We ran PBEsol on GeO8Si3 in C2/m (+1% equibiaxial strain in (100)) and found that its hole effective mass (harmonic mean over directions) is 1.245 m_e, its strain energy E_s is 2.551 meV per atom and its mean in-plane normal stress in the tension-positive convention is 5.299 GPa.
When Pt2Mg3 in P63/mmc is calculated with PBEsol, the mass per unit volume is 7.819 g/cm3, the mean NN distance is 2.641 Å, the cell length a is 4.267 Å, the c is 12.47 Å and the average distance from the Mg site to its first coordination shell is 2.927 Å.
We ran r²SCAN on CrCuGaMn in P4mm (under 12 GPa pressure) and found that its net magnetic moment μ is 0.00 μB per atom.
When SrS in Fm-3m (on the lattice of SrSe) is calculated with r²SCAN (remark: without LO-TO splitting), the maximum zone-center phonon frequency (no LO-TO splitting) is 139 cm^-1. As measured, unstrained SrS (NaCl type, Fm-3m) has a zone-centre TO phonon of 194 cm⁻¹.
We ran SevenNet-0 (machine-learned potential) on Co3NiSiGe in Pm and found that its cell volume per atom is 11.2 Å³ per atom.
We ran MS2 on AsGa in Fm-3m (constrained to the InAs lattice) and found that its DOS within ~0.2 eV of E_F is 0.667 states/eV per atom and its average band velocity magnitude at E_F is 8.677 10⁵ m/s.
When NSc in P63/mmc (-0.75% equibiaxial strain in (0001)) is calculated with LDA, the cell volume per atom is 12.7 Å³ per atom. In experiments on unstrained NSc (Fm-3m), the volume is 11.39 Å³/atom (diffraction).
When Li2O3Si in Cmc21 (-2.4% equibiaxial strain in (100)) is calculated with r²SCAN, the computed energy band gap is 6.22 eV.
When MnGe3S2Se2 in Imm2 (+3% biaxial strain in the (001) plane) is calculated with PBE, the maximum site-projected spin moment is 4.340 μ_B, the strain energy E_s is 16.02 meV per atom and the mean in-plane normal stress in the tension-positive convention is 3.911 GPa.
When AsCCsLa2 in P4mm (constrained to the CsY2CAs lattice) is calculated with PBEsol, the mean NN distance is 2.727 Å and the average distance from the La site to its 2 nearest neighbors is 2.480 Å.
When wurtzite GaP in P63mc (+4.5% biaxial strain in the (11-20) plane) is calculated with HSE06@PBE, the computed energy band gap is 1.65 eV. Measurements on GaP (P63mc) find a band gap of 2.19 eV (nanostructure, film, 10 K, photoluminescence excitation).
When Ga2AlBN4 in Pm (-2% biaxial strain in the (001) plane) is calculated with PBEsol, the electron band mass is 0.36 m_e.